mBEEF run on Mg2IrCu3 (space group No. 166) finished: formation energy per atom = -0.26 eV per atom
DFT (r2SCAN) run on Ra2ZnSeO6 (space group No. 225), fixed Ra2ZnTeO6 cell finished: calculated energy band gap = 0.00 eV
PET-OMat-S (machine-learned potential) run on ScInPbCl6 (space group No. 149) (remark: without LO-TO splitting) finished: highest Γ-point phonon frequency = 257 cm⁻¹
hybrid DFT (HSE06) run on ZrCoAs (space group No. 216), ε_biax = +2.4% in the (001) plane, all other strains zero finished: calculated energy band gap = 1.72 eV
Stillinger-Weber (force field) run on ZnSe (space group No. 160) finished: volume = 22.8 Å^3/atom; vs observed: ZnSe (F-43m): volume 22.76 Å³/atom (diffraction)
DFT (r2SCAN) run on WNbFe (space group No. 74) finished: net magnetization = 0.61 Bohr magnetons per atom
DFT (r2SCAN) run on V3Mo5 (space group No. 123), 12 GPa finished: ΔV/V0 = -4.368 %
DFT-PBEsol run on SrZrF6 (space group No. 149) (remark: doubtful) finished: electron band mass = 7.97 m₀
PET-OMAD-S (machine-learned potential) run on Ca2Pd2In (space group No. 71) finished: volume = 22.3 Å^3/atom
DFT-PBEsol run on ScWN3 (space group No. 40) finished: volume = 13.0 Å^3/atom
DFT (r2SCAN) run on WZ GaAs (remark: without LO-TO splitting) finished: highest Γ-point phonon frequency = 266 cm⁻¹; vs observed: GaAs (P63mc): highest zone-centre phonon 267 cm⁻¹ (nanostructure, Raman scattering at room temperature)
hybrid DFT (HSE06) run on InAl2As2Sb (space group No. 8) finished: volume = 26.7 Å^3/atom
DFT (r2SCAN) run on ZrV2Ga4 (space group No. 139) finished: basal-plane ρe-ph at 300 K = 39.08 μΩ·cm, c-axis resistivity due to electron-phonon scattering at 300 K = 39.65 μΩ·cm, EPC constant λ = 0.172, electronic MFP λe (T = 300 K) = 9.743 nm
rev-vdW-DF2 run on tetragonal GeP (space group I4mm) finished: density = 4.757 g/cm3, mean nearest-neighbour distance = 2.403 Å, unit-cell parameter a = 3.560 Å, c = 5.707 Å, shortest distance between germanium and a neighbouring atom = 2.403 Å; vs observed: density 4.9 g/cm³ (tetragonal high-pressure phase (distorted NaCl), quenched, X-ray density), a = 3.544, c = 5.581 Å (tetragonal high-pressure phase (distorted NaCl), quenched, X-ray precession photographs)
DFT-PBEsol run on TiO2 (space group P21/c) finished: minimum optical phonon frequency ω_min at the Γ point (imaginary modes negative) = 15.23 cm⁻¹
MACE-MPA-0+D3(BJ) (machine-learned potential) run on RbLiMgS2 (space group No. 119) finished: C44 = 10.09 GPa, Poisson's ratio (Voigt–Reuss–Hill average) = 0.230, polycrystalline P-wave velocity = 4.247 km/s, vt (polycrystal) = 2.514 km/s, Debye characteristic temperature from elastic data = 292.2 K
SevenNet-0 (machine-learned potential) run on Ge7C (space group No. 8) (remark: doubtful: it relaxed to a cell whose proportions differ from the given one's by over 8%) finished: bulk modulus = 58 GPa
DFT (r2SCAN) run on ordered Ta0.75Nb0.25W (space group No. 65) finished: formation energy per atom = -0.08 eV per atom
DFT (r2SCAN) run on Rb2In2PbSn (space group No. 99), +5.4% [001]/[110] shear strain (remark: doubtful) finished: density of states within about 0.2 eV of the Fermi energy = 0.172 states/eV per atom
PET-OMat-S (machine-learned potential) run on Ga2Al4N5P (space group P3m1), +0.75% biaxial strain in the (11-20) plane (remark: without LO-TO splitting) finished: highest Γ-point phonon frequency = 784 cm⁻¹
DFT-PBEsol run on Cs3Rb2CuSb2 (space group No. 166), +3% [0001]/[11-20] shear strain finished: ε(0) = 14.8
BLYP run on Zr2CrPt (space group No. 65) finished: density of states within about 0.4 eV of the Fermi energy = 0.831 states/eV per atom, spin polarization P close to the Fermi level = -22.04 %, largest single-site spin moment (m_max) = 0.613 μ_B
MACE-MPA-0 (machine-learned potential) run on Co2Zn2Si (space group P-3m1) finished: minimum optical phonon frequency ω_min at the Γ point (imaginary modes negative) = 136.5 cm⁻¹
DFT-PBEsol run on Zr2ScFe3Pt6 (space group C2/m) finished: formation energy per atom = -0.75 eV per atom